* orthorhombic Pd₂CaSiAs [Fmm2, no. 42]: SCAN calculated energy band gap 0.00 eV
* LaNbO4 [I41/a], -0.8% biaxial strain in the (001) plane: r²SCAN+SOC calculated energy band gap 4.68 eV; vs experiment: LaNbO4 (C2/c): optical gap = 4.35 eV (from a fit that allows for excitons, at an unstated temperature, by diffuse reflectance, on a powder)